In experiments on NiGe (Pnma), a = 5.381, b = 3.428, c = 5.811 Å (diffraction, on the paper's own axes). At the PBE level, orthorhombic NiGe (Pnma) shows a unit-cell parameter a of 5.400 Å, a lattice constant b of 3.478 Å, a c-axis lattice parameter of 5.850 Å, a mass density of 7.938 g cm⁻³, an average nearest-neighbor distance ⟨dNN⟩ of 2.355 Å and a shortest Ni–X distance (X in the first shell) of 2.355 Å.
Measurements on VN (Fm-3m) find a = 4.1 Å (fcc) and a density of 6.11 g/cm³ (cubic). At the r²SCAN level, rocksalt vanadium nitride shows a unit-cell parameter a of 4.106 Å, a mass density of 6.233 g cm⁻³ and an average nearest-neighbor distance ⟨dNN⟩ of 2.053 Å.